According to PBEsol, hexagonal C2 Pb1 Sn1 V4 (P-6m2) has a G<sub>VRH</sub> of 78.71 GPa, a modulus of elasticity (Hill average) of 200.9 GPa, an elastic modulus C<sub>11</sub> of 259.3 GPa, an elastic modulus C<sub>12</sub> of 102.6 GPa, an elastic modulus C<sub>13</sub> of 93.84 GPa and an elastic modulus C<sub>33</sub> of 246.8 GPa.
At the PBEsol level, Mn2P (P63/mmc) (remark: doubtful: it relaxed to a cell whose proportions differ from the given one's by over 8%) shows a compression modulus of 235 GPa.
According to RPA@r2SCAN, wurtzite HgS (P63mc) (remark: doubtful: it includes the strain energy of another functional's geometry) has a formation enthalpy of -0.24 eV/atom. When HgS (α (cinnabar), P3121) is measured, the formation enthalpy is -58.2 kJ/mol (298 K).
At the EAM (force field) level, D019 MoCo<sub>3</sub> (+0.5% biaxial strain in the (0001) plane) shows a volume per atom of 12.3 Å^3/atom. Experiment gives unstrained MoCo3 (P63/mmc) a volume of 11.69 Å³/atom (diffraction).